formula  space group  case  expt.  functional  remark  result
Sr2Pt2Sb3As  Amm2  -  -  PBEsol  -  volume 25 Å³/atom
UPtGa  P-62m  Si substituting for Ga, 16.7% Si  -  HSE06  -  density of states within about 0.4 eV of the Fermi level 0.355 states/eV per atom; spin polarisation near the Fermi level 12.43 %; net spin moment of the cell 14.23 μB; largest spin moment on one atom 2.063 μB
Mg2Zn4S5N  Pc  widely separated impurity pair  -  PET-MAD-S 1.6 (machine-learned potential)  -  interaction energy of the pair (negative for attraction) 0.171 eV
Ta3TiC2Sn2  P3m1  -  -  PET-OMat-S (machine-learned potential)  without LO-TO splitting  highest zone-center phonon frequency 643 cm-1
HgGeS(11-20) surface  P3m1  t_film = 8.9 Å  -  LDA  -  theoretical band gap 0.6 eV
ScZrP2  P4/mmm  (110) surface, 7.9 Å film  -  HSE06  doubtful: it includes the strain energy of another functional's geometry  surface energy 0.8 J/m2
Ge2Si5C  Amm2  boron replacing carbon (BC), 1 out of 4  -  GFN1-xTB (tight binding)  -  density of states within about 0.4 eV of the Fermi level 0.232 states/eV per atom
Mg6Pd2AlGa  Pmm2  -  -  rev-vdW-DF2  doubtful: it includes the strain energy of another functional's geometry  energy of mixing from Mg3PdGa and Mg3PdAl in the Pmmn structure 0.342 meV/atom
SrLiAgAlSe4  C2  -  -  PBEsol  -  theoretical band gap 0.0 eV
Ti2PtSi2  P4/mbm  -  -  r2SCAN  -  lattice constant a 6.196 Å; lattice constant c 3.826 Å; density 7.845 g/cm³; mean distance to the nearest neighbour 2.449 Å; mean distance from Si to its 9 nearest neighbours 2.561 Å
Hf2ZrPt3Al3  Amm2  -  -  LDA (VWN)  doubtful: it includes the strain energy of another functional's geometry  energy of mixing from HfPtAl and ZrPtAl in the P-62m structure 0.131 meV/atom
InSbO3  R-3  sheet, 1 layer  -  MS0  -  hole mass (harmonic mean over directions) 1.867 m_e
PdIn2(100) surface  I4/mcm  t_film = 6.5 Å  -  PBEsol  doubtful  density of states within about 0.2 eV of the Fermi level 0.519 states/eV per atom
AlSiCN  P3m1  bismuth replacing silicon (BiSi), 1 out of 18  -  r2SCAN  -  net spin moment of the cell 1 μB; largest spin moment on one atom 0.208 μB
SrRhO6I  P312  -  -  PBEsol  -  mean electron effective mass 1.13 m_e
anti-rutile dititanium nitride(110) surface  -  t_film = 13.9 Å  -  BEEF-vdW  -  theoretical band gap 0.0 eV
LaPdNiSb2(100) surface  P4/nmm  t_film = 6.8 Å  -  PBEsol  -  work function 4.0 eV
Sc2CoAl3(10-10) surface  P6_3/mmc  t_film = 9.1 Å  -  MACE-MPA-0 (machine-learned potential)  -  surface energy 1.5 J/m2
Ag2HgGeS3Se  Cm  (010) surface, 11.9 Å film  -  HSE06  -  surface energy 0.3 J/m2
Rb2MgCdF6(110) surface  Fm-3m  t_film = 11.9 Å  -  HSE12s  -  theoretical smallest direct gap 5.474 eV
Pd8AuSn2  C2/m  (110) surface, 7.8 Å film  -  SOGGA  -  work function 4.6 eV
Co2CuSi2  P4/mbm  -  -  HSE06  -  density of states within about 0.4 eV of the Fermi level 0.211 states/eV per atom
Ag3Te  Pm-3m  -  -  r²SCAN+SOC  -  density of states within about 0.2 eV of the Fermi level 0.205 states/eV per atom; mean Fermi velocity 10.45 10⁵ m/s
Sc2Ag2C  R-3m  -  -  HSE06  -  density of states within about 0.2 eV of the Fermi level 0.330 states/eV per atom
Ge2N2O  Cmc2_1  bromine replacing nitrogen (BrN), 1 out of 16  -  PBEsol  -  substitution energy 3.7 eV
Pd2NiIn3  P4/mmm  -  -  HSE06  -  theoretical band gap 0.0 eV
zircon-type thulium orthovanadate(100) surface  -  t_film = 7.1 Å  -  HSE06  -  net magnetic moment 0.3 μB/atom
Pt3GeBi5(10-10) surface  P31m  t_film = 22.7 Å  -  HSE06  doubtful: it includes the strain energy of another functional's geometry  surface energy 0.6 J/m2
inverse spinel dicobalt titanate  Imma  -  Co2TiO4 (alloy, Fd-3m): ordered moment 2.11 μB (for Co, 1.6 K, neutron powder diffraction)  r²SCAN+rVV10  not the ground state  largest spin moment on one atom 2.629 μB
Ca5Ag(101) surface  P4/mmm  t_film = 11.0 Å  -  HSE06  -  theoretical band gap 0.0 eV
Sc5As3Se3  Pmm2  -  -  r2SCAN  doubtful  hole mass (harmonic mean over directions) 1.741 m_e
MgLaZn2In  I-4m2  neutral antisite lanthanum on the indium sublattice (LaIn), supercell of 25 atoms  -  r2SCAN  -  density of states within about 0.4 eV of the Fermi level 0.487 states/eV per atom